First-principles data

1. Fe4C2AsCl (P-6m2): DFT-r2SCAN computed band gap 0.0 eV
2. α-GeTe, (0001) plane strained biaxially by -1.6%: DFT-PBE computed band gap 0.5 eV; vs experiment: unstrained GeTe (R3m): optical gap = 0.5 eV
3. MgAg2SiTe4 (Fmm2): HSE06@PBE computed band gap 1.4 eV
4. LiCdIn2 (F-43m): revPBE computed band gap 0.0 eV
5. InBNAs (P-6m2): PBE+D3(BJ) computed band gap 0.6 eV
6. SrHfCu2Sb4 (P4mm): rSCAN computed band gap 0.0 eV
7. LaLuO3 (P3m1): HSE03 computed band gap 5.4 eV; vs experiment: LaLuO3 (Pnma): optical gap = 5.6 eV (at an unstated temperature, on a single crystal)
8. CdCaF4 (Cmmm): DFT-PBEsol computed band gap 4.4 eV